Calculated properties

At the HSE06+D3 level, C2H10N2O5 in P21212 (+2.4% biaxial strain in the (100) plane) shows a lattice constant a of 7.777 Å, a lattice constant b of 10.51 Å, a lattice constant c of 3.784 Å, a density of 1.526 g/cm³, a mean distance to the nearest neighbour of 1.096 Å and a shortest distance from H to its first shell of neighbours of 0.984 Å. Measurements on C2H10N2O5 (P21212) find a = 8.027, b = 10.298, c = 3.816 Å (diffraction, on the paper's own axes). At the r2SCAN level, WNi3 in Pmmn shows a lattice constant a of 4.204 Å, a lattice constant b of 4.986 Å, a lattice constant c of 4.415 Å, a density of 12.91 g/cm³ and a mean distance to the nearest neighbour of 2.483 Å. At the r2SCAN level, La₂Ni₂O₅ in C2/c (at 6 GPa) shows a lattice constant a of 7.765 Å, a lattice constant b of 7.637 Å, a lattice constant c of 7.358 Å, a density of 7.244 g/cm³, a mean distance to the nearest neighbour of 1.975 Å and a shortest distance from La to its first shell of neighbours of 2.377 Å. According to r2SCAN, Ti2Nb2MoNi in P4mm (+3% biaxial strain in the (110) plane) has a lattice constant a of 3.135 Å, a lattice constant c of 9.867 Å, a density of 7.487 g/cm³, a mean distance to the nearest neighbour of 2.641 Å, a shortest distance from Nb to its first shell of neighbours of 2.656 Å and a longest distance from Nb to its first shell of neighbours of 3.468 Å. According to PBEsol, LaNiSb in P63/mmc has a lattice constant a of 4.368 Å, a lattice constant c of 8.332 Å, a density of 7.705 g/cm³ and a mean distance to the nearest neighbour of 2.771 Å. As measured, LaNiSb (P63/mmc) has a = 4.406, c = 8.396 Å (X-ray powder diffraction). At the PBEsol level, Ti₄TaCrC₄ in P3m1 shows a lattice constant a of 3.037 Å, a lattice constant c of 14.63 Å, a density of 6.712 g/cm³ and a mean distance to the nearest neighbour of 2.067 Å. According to r2SCAN, CuAl2-type Mo₂B ((001) biaxial strain, ε = +1%) has a lattice constant a of 5.602 Å, a lattice constant c of 4.713 Å, a density of 9.105 g/cm³, a mean distance to the nearest neighbour of 2.379 Å, a shortest distance from Mo to its first shell of neighbours of 2.391 Å and a longest distance from Mo to its first shell of neighbours of 3.027 Å. When unstrained Mo2B (CuAl2 type (C16), I4/mcm) is measured, a = 5.54, c = 4.74 Å. When unstrained Mo2B (tetragonal, I4/mcm) is measured, the density is 9.26 g/cm³. According to r2SCAN, Au₈In₂SnPbSb₄ in Cmmm has a lattice constant a of 8.069 Å, a lattice constant b of 11.41 Å, a lattice constant c of 8.131 Å, a density of 11.62 g/cm³, a mean distance to the nearest neighbour of 2.824 Å and a shortest distance from In to its first shell of neighbours of 2.778 Å. At the r2SCAN level, Sc6NiPt3Cu6 in P-6 (at 6 GPa) shows a lattice constant a of 6.499 Å, a density of 8.409 g/cm³, a mean distance to the nearest neighbour of 2.573 Å, a shortest distance from Cu to its first shell of neighbours of 2.464 Å, a longest distance from Cu to its first shell of neighbours of 3.141 Å and a change in volume of -4.649 %. According to PBEsol, Ta2MnCuPt12 in I4/mmm has a lattice constant a of 5.545 Å, a lattice constant c of 15.49 Å, a density of 19.67 g/cm³, a mean distance to the nearest neighbour of 2.741 Å, a shortest distance from Cu to its first shell of neighbours of 2.757 Å and a longest distance from Cu to its first shell of neighbours of 2.773 Å. At the HSE06 level, La4Ti3O12 in R-3 (at 3 GPa) shows a lattice constant a of 5.517 Å, a lattice constant c of 25.95 Å, a density of 6.491 g/cm³, a mean distance to the nearest neighbour of 2.006 Å, a shortest distance from O to its first shell of neighbours of 1.851 Å and a longest distance from O to its first shell of neighbours of 2.081 Å. When La4Ti3O12 (12R, R-3) at ambient pressure is measured, a = 5.551, c = 26.178 Å. At the r2SCAN level, In3Sb2As in I4/mmm (-0.8% uniaxial strain along [110]) shows a lattice constant a of 4.209 Å, a lattice constant c of 17.91 Å, a density of 6.937 g/cm³, a mean distance to the nearest neighbour of 2.890 Å, a shortest distance from In to its first shell of neighbours of 2.815 Å and a longest distance from In to its first shell of neighbours of 3.139 Å. At the HSE06+D3 level, COS in R3m (at 2 GPa) shows a lattice constant a of 5.821 Å, a lattice constant c of 5.661 Å, a density of 1.801 g/cm³, a mean distance to the nearest neighbour of 1.289 Å, a shortest distance from S to its first shell of neighbours of 1.543 Å and a longest distance from S to its first shell of neighbours of 1.543 Å. Experimentally, COS (F0_2, R3m) at ambient pressure has a = 6.21, c = 5.87 Å (below 135 K). At the HSE06 level, Cs₂NiTeO₆ in P3̄m1 shows a lattice constant a of 6.514 Å, a lattice constant c of 5.062 Å, a density of 4.893 g/cm³, a mean distance to the nearest neighbour of 2.162 Å, a shortest distance from Ni to its first shell of neighbours of 1.894 Å and a longest distance from Ni to its first shell of neighbours of 1.894 Å. At the HSE06 level, B₄BiAsSb₂ in Amm2 ((001) biaxial strain, ε = +0.8%) shows a lattice constant a of 3.689 Å, a lattice constant b of 7.386 Å, a lattice constant c of 10.30 Å, a density of 6.753 g/cm³, a mean distance to the nearest neighbour of 2.184 Å and a shortest distance from As to its first shell of neighbours of 2.122 Å. According to r2SCAN, ordered GaAs₀.₄Sb₀.₆ in R3m ((0001) biaxial strain, ε = +1.5%) has a lattice constant a of 4.275 Å, a lattice constant c of 51.25 Å, a density of 5.305 g/cm³, a mean distance to the nearest neighbour of 2.551 Å, a shortest distance from Sb to its first shell of neighbours of 2.630 Å and a longest distance from Sb to its first shell of neighbours of 2.659 Å. At the r2SCAN+D3(BJ) level, WReS₂Te₂ in Cm (at 6 GPa) shows a lattice constant a of 25.89 Å, a lattice constant b of 3.210 Å, a lattice constant c of 5.789 Å, a density of 9.730 g/cm³, a mean distance to the nearest neighbour of 2.476 Å and a shortest distance from Te to its first shell of neighbours of 2.624 Å. According to r2SCAN, Cs₂Te₃ in Cmc2₁ has a lattice constant a of 8.710 Å, a lattice constant b of 12.34 Å, a lattice constant c of 8.753 Å, a density of 4.577 g/cm³, a mean distance to the nearest neighbour of 3.222 Å and a shortest distance from Cs to its first shell of neighbours of 3.841 Å. According to r2SCAN, B19 VPt in Pmma has a lattice constant a of 4.382 Å, a lattice constant b of 2.683 Å, a lattice constant c of 4.781 Å, a density of 14.54 g/cm³, a mean distance to the nearest neighbour of 2.666 Å and a shortest distance from Pt to its first shell of neighbours of 2.666 Å. Measurements on it find a = 4.413, b = 2.693, c = 4.767 Å (X-ray powder diffraction, on the paper's own axes). According to PBEsol, PbHgTe₂ in C2/m (C2/m atomic arrangement) has a lattice constant a of 7.585 Å, a lattice constant b of 13.28 Å, a lattice constant c of 7.593 Å, a density of 9.143 g/cm³, a mean distance to the nearest neighbour of 3.047 Å and a β of the conventional cell of 109.1 °. According to r2SCAN, Sr₂AgO₂Br in R3̄m has a lattice constant a of 4.021 Å, a lattice constant c of 29.92 Å, a density of 4.697 g/cm³ and a mean distance to the nearest neighbour of 2.365 Å. At the HSE06 level, CsKI₂O₆ in Pm shows a lattice constant a of 4.584 Å, a lattice constant b of 6.484 Å, a lattice constant c of 6.577 Å, a density of 4.434 g/cm³, a mean distance to the nearest neighbour of 2.051 Å and a β of the conventional cell of 91.52 °. According to PBEsol, Sr₂SiCN₄ in C2/m ((001) biaxial strain, ε = -0.8%) has a lattice constant a of 11.21 Å, a lattice constant b of 3.955 Å, a lattice constant c of 6.701 Å, a density of 3.179 g/cm³, a mean distance to the nearest neighbour of 1.700 Å and a shortest distance from C to its first shell of neighbours of 1.241 Å. According to r2SCAN, Ba₂Cu₂BiAs in P6̄m2 (P6̄m2 site ordering, fraction of unlike pairs = 0%) has a lattice constant a of 4.540 Å, a lattice constant c of 9.440 Å, a density of 6.758 g/cm³ and a mean distance to the nearest neighbour of 2.896 Å. At the PBEsol level, Rb₃OsO₄ in I4/mmm shows a lattice constant a of 6.527 Å, a lattice constant c of 7.397 Å, a density of 5.381 g/cm³ and a mean distance to the nearest neighbour of 2.248 Å. At the r2SCAN+D3(BJ) level, Ga₂AlN₂Sb in P6₃mc (at 1 GPa) shows a lattice constant a of 3.136 Å, a lattice constant c of 22.36 Å, a density of 5.515 g/cm³, a mean distance to the nearest neighbour of 2.042 Å, a shortest distance from Ga to its first shell of neighbours of 1.931 Å and a longest distance from Ga to its first shell of neighbours of 1.940 Å. According to r2SCAN+D3(BJ), AuCl₃ in P2₁/c ((001) biaxial strain, ε = +0.75%) has a lattice constant a of 6.523 Å, a lattice constant c of 6.328 Å, a density of 4.824 g/cm³, a mean distance to the nearest neighbour of 2.283 Å, a shortest distance from Cl to its first shell of neighbours of 2.258 Å and a longest distance from Cl to its first shell of neighbours of 2.356 Å. Measurements on AuCl3 (P21/c) find a = 6.57, b = 11.04, c = 6.44 Å (X-ray cell quoted from Acta Cryst. 11, on the paper's own axes). Measurements on unstrained AuCl3 (P21/c) find a density of 4.7 g/cm³. At the r2SCAN level, Zr₂IrRu₃ in R3̄m ((0001) biaxial strain, ε = -0.75%) shows a lattice constant a of 5.102 Å, a lattice constant c of 13.08 Å, a density of 11.46 g/cm³, a mean distance to the nearest neighbour of 2.714 Å, a shortest distance from Ru to its first shell of neighbours of 2.551 Å and a longest distance from Ru to its first shell of neighbours of 2.630 Å. According to r2SCAN, Ba₃Mg₃In₂Ga in P6̄2m has a lattice constant a of 8.176 Å, a lattice constant c of 5.088 Å, a density of 4.421 g/cm³, a mean distance to the nearest neighbour of 3.264 Å, a shortest distance from Ba to its first shell of neighbours of 3.427 Å and a longest distance from Ba to its first shell of neighbours of 4.245 Å. According to r2SCAN+D3(BJ), TiHfZrTaSe₈ in Cm has a lattice constant a of 13.87 Å, a lattice constant b of 3.634 Å, a lattice constant c of 12.63 Å, a density of 6.635 g/cm³, a mean distance to the nearest neighbour of 2.593 Å and a β of the conventional cell of 117.3 °. At the r2SCAN level, Ge₃Si₂C in Cm shows a lattice constant a of 12.28 Å, a lattice constant b of 3.628 Å, a lattice constant c of 5.228 Å, a density of 4.507 g/cm³, a mean distance to the nearest neighbour of 2.139 Å and a β of the conventional cell of 115.1 °. At the r2SCAN level, ZrMoSn₂S₈ in C2/m shows a lattice constant a of 12.62 Å, a lattice constant b of 7.411 Å, a lattice constant c of 7.133 Å, a density of 4.049 g/cm³, a mean distance to the nearest neighbour of 2.491 Å and a β of the conventional cell of 123.1 °.